tetragonal GaCs4Br5 (I4) by LAK (remark: doubtful) -> m_e* 0.88 m_e
tetragonal Fe2YMg2 (I4/mmm) by SevenNet-0 (machine-learned potential) -> volume 19.6 Å³ per atom
orthorhombic AlCuNi (Cmcm) by AM05 -> theoretical VBM–CBM gap 0.00 eV
HfV3O8 (Immm) by LDA -> mean density of states in a window of roughly ±0.4 eV centred on E_F 0.515 states/eV per atom, electron spin polarization in an energy window around E_F 88.35 %, maximum atom-resolved spin moment 1.088 Bohr magnetons
HfZrTiTeS5 (P1) by HSE06+D3(BJ) -> E_f -1.61 eV per atom
rhombohedral SnSi6C2Ge5 (R3m) by N12 -> E_f 0.30 eV per atom
tetragonal RuBaAs (P4/nmm) by MACE-MPA-0 (machine-learned potential) (remark: without LO-TO splitting) -> highest-frequency Γ mode without LO–TO splitting 235 1/cm
tetragonal TiZrCl4F2 (I4/mmm) by vdW-DF-C09 -> net spin moment 0.24 μB/atom
orthorhombic Cu2CaO4 (Pmna) by PBEsol (remark: without LO-TO splitting) -> highest-frequency Γ mode without LO–TO splitting 693 1/cm
tetragonal GaBa2O3Cl (P4/nmm) by PBEsol -> elastic Debye temperature θ_D 322.2 K
trigonal Mo2NbTaC2 (P3m1) by r2SCAN -> lattice parameter a 3.099 Å, lattice constant c 9.514 Å, density 10.28 g cm⁻³, average nearest-neighbor distance ⟨d_NN⟩ 2.141 Å
BaInSiH (P3m1) by r2SCAN -> E_f -0.47 eV per atom
orthorhombic CrLaSi2 (Cmcm) by LDA (remark: not the ground state) -> mean density of states in a window of roughly ±0.2 eV centred on E_F 0.929 states/eV per atom, electron spin polarization in an energy window around E_F 26.83 %, maximum atom-resolved spin moment 1.347 Bohr magnetons
trigonal Ag2YLiP2 (P-3m1) by MACE-MPA-0 (machine-learned potential) (remark: without LO-TO splitting) -> highest-frequency Γ mode without LO–TO splitting 317 1/cm
tetragonal Al2TaHf (P4/mmm) by PBEsol (remark: doubtful) -> mean magnitude of the group velocity on the Fermi surface 5.292 10⁵ m/s
tetragonal CrMo2Ti (P4/mmm) by HSE06 (remark: without LO-TO splitting) -> highest-frequency Γ mode without LO–TO splitting 322 1/cm
orthorhombic scandium digermanide (Cmcm) by LDA -> E_f -0.66 eV per atom
cubic InHgCl (F-43m) by B1WC -> theoretical min. direct gap 2.630 eV
antimonselite (antimony triselenide) by r²SCAN+rVV10 -> volume 27.8 Å³ per atom [measured: volume 26.92 Å³/atom (diffraction)]
rhombohedral ScLaS2 (R-3m) by PBEsol -> compression modulus 97 GPa
monoclinic Ca2N2F (C2/c) by r2SCAN -> E_f -1.76 eV per atom
cubic InPd3 (Pm-3m) by HSE06 (remark: without LO-TO splitting) -> highest-frequency Γ mode without LO–TO splitting 193 1/cm
orthorhombic MoCrW (Fmm2) by revTPSS (remark: doubtful: it includes the strain energy of another functional's geometry) -> mixing enthalpy with respect to I4/mmm WCr2 and I4/mmm WMo2 39.44 meV/atom
monoclinic SnThNa2S4 (P2/m) by HSE06 -> theoretical min. direct gap 2.062 eV